First-principles data

[LDA] Al₂Ru₂LaB (P4/mmm, #123): density of states within about 0.4 eV of the Fermi energy = 0.411 states/eV per atom
[LDA] ZnGeN₂(0 1 0) surface (P2₁/c, #14), 6.4 Å film: IP = 6.1 eV
[GGA-PBE] AlInSTe (C2, #5): m_e* = 0.45 m₀
[PBE+D3(BJ)] SnCuO2 (P4mm), sheet, 4 layers: mean nearest-neighbour distance = 2.031 Å, thickness d from the bottommost to the topmost atom = 13.98 Å, average interlayer spacing = 4.152 Å
[GGA-PBEsol] Mo₅W₂(1 0 0) surface (C2/m, #12), 9.4 Å film: mean nearest-neighbour distance = 2.564 Å, geometric slab thickness excluding atomic radii = 8.145 Å, shortest nearest-neighbor distance = 2.450 Å
[MACE-MPA-0 (machine-learned potential)] Co₅FeMn₂ (I4/mmm, #139): isotropic shear modulus μ (Hill approximation) = 73.49 GPa, E_Hill = 193.2 GPa, max. Γ phonon freq. (computed cell) = 275.1 cm⁻¹, VRH Poisson's ratio = 0.315, longitudinal acoustic velocity (polycrystalline average) = 5.742 km s⁻¹, transverse acoustic velocity v_T in polycrystalline form = 2.985 km s⁻¹
[GGA-PBEsol] Al₃Ga₂P₄As (R3m, #160) (remark: without LO-TO splitting): ω_max(Γ) = 453 cm⁻¹
[optB88-vdW] 3R-WS₂ (R3m, #160), 2D slab, 3 layers (remark: doubtful): IP = 5.5 eV; vs experiment: WS2 (R3m): ionisation energy 5.74 eV (film, 1 layer)
[GGA-PBE] ZnCdO₂(112̄0) surface (P3m1, #156), 6.9 Å film: electron affinity = 4.9 eV
[PET-OMAD-S (machine-learned potential)] Pb2SSe (C2/m), (010) surface, 8.4 Å film: E_surf = 0.3 J/m2
[GGA-PBEsol] rock-salt TiN(0 0 1) surface (Fm3̄m, #225), 16.8 Å film: density of states within about 0.2 eV of the Fermi energy = 0.410 states/eV per atom
[r²SCAN] TiZrHfGeO₈ (I4̄, #82), neutral Li interstitial defect (Liᵢ), 24-atom cell: total magnetic moment per cell = 1 Bohr magnetons, highest spin magnetic moment among all atomic sites = 0.435 Bohr magnetons
[PW91] GeSiN2O (P21), (100) surface, 9.6 Å film: calculated lowest direct bandgap = 3.033 eV
[HSEsol] CuAgCl₂ (P3m1, #156): calculated E_gap = 1.9 eV
[GGA-PBEsol] Ru4GeSn3 (R3): atomic volume = 16 Å³/atom
[PBEsol+D3(BJ)] Li₂Na₂TeSe(112̄0) surface (R3m, #160), 4.7 Å film (remark: doubtful: it includes the strain energy of another functional's geometry): E_surf = 0.4 J/m2